We ran MACE-MPA-0 (machine-learned potential) on ordered Mg0.75Cd1.25C [P-43m, no. 215] and found that its highest Gamma-point phonon wavenumber of the calculated cell is 365.7 1/cm.
When TaSi (tantalum silicide) [Cmcm, no. 63] is calculated with DFT (PBEsol), the lowest ω_opt(Γ) (< 0 if imaginary) is 137.2 1/cm.
When RuAl2 [I4/mmm] is calculated with GAM, the formation energy is -0.68 eV per atom.
We ran r2SCAN meta-GGA on CoBiS (cobalt bismuth sulfide) [Pmn21, no. 31] (+1.5% biaxial strain in the (010) plane) and found that its unit-cell parameter a is 3.743 angstrom, its unit-cell edge length b is 4.922 angstrom, its c-axis lattice parameter is 6.044 angstrom, its D_calc is 8.947 g/cm^3, its mean distance to the closest neighbouring atom is 2.399 angstrom and its minimum first-shell distance around Co is 2.305 angstrom.
When rocksalt BiSe is calculated with DFT (PBEsol) (remark: without LO-TO splitting), the ω_max(Γ) is 107 1/cm. In experiments on BiSe (P-3m1), the highest zone-centre phonon is 156 cm⁻¹ (single crystal, Raman at room temperature).
When Y6WO12 (yttrium tungsten oxide) [R-3, no. 148] (+3% biaxial strain in the (11-20) plane) is calculated with HSE06+BSE, the ground-state direct-exciton binding energy is 1.191 eV, the lowest bright exciton energy is 3.990 eV and the real part of the complex refractive index at 589 nm with excitonic effects is 2.155.
We ran DFT-LDA on In3GaP3As [Cm, no. 8] (-2.4% biaxial strain in the (001) plane) and found that its cell volume per atom is 23.5 A^3/atom.
When Cs3KMoWO8 [P3m1, no. 156] is calculated with r2SCAN meta-GGA (remark: without LO-TO splitting), the ω_max(Γ) is 945 1/cm.
When CaInGe [P3m1] is calculated with r2SCAN meta-GGA, the density of states N(E) averaged over approximately E_F ± 0.2 eV is 0.356 states/eV per atom, the Fermi-surface average of v_F is 6.264 10⁵ m/s, the Drude plasma energy ħω_p averaged over directions is 3.958 eV, the Drude ħω_p (ab-plane component) is 3.667 eV, the Drude ħω_p (c-axis component) is 4.482 eV and the orientation-averaged ρλ product is 21.28 10⁻¹⁶ Ω m².
When intermetallic Hf2CrMn3 [R-3m, no. 166] (+1.5% uniaxial strain along [1-100], other dimensions held) is calculated with r2SCAN meta-GGA (remark: doubtful; without LO-TO splitting), the ω_max(Γ) is 337 1/cm.
When K2ScF5 (potassium scandium fluoride) [P4/mmm, no. 123] is calculated with DFT-LDA, the cell volume per atom is 16.9 A^3/atom.
When NiNbP2 (nickel niobium phosphide) [P63/mmc, no. 194] is calculated with DFT-LDA, the cell volume per atom is 13.6 A^3/atom. In experiments on NiNbP2 (Pnma), the volume is 13.78 Å³/atom (diffraction).
When intermetallic LiLuNiSn [F-43m, no. 216] is calculated with HISS+SOC, the calculated smallest valence-to-conduction band gap at the same k-point is 1.055 eV.
When HfV2S6 (hafnium vanadium sulfide) [P-31m, no. 162] is calculated with r²SCAN+D3(BJ), the formation energy is -1.30 eV per atom.
We ran DFT-LDA on Pt2SnPdSe8 [P-1] and found that its density of states N(E) averaged over approximately E_F ± 0.4 eV is 0.241 states/eV per atom.
We ran rVV10 on ordered Mg0.5Zn0.5Cu2 [F-43m, no. 216] and found that its cell volume per atom is 14.2 A^3/atom.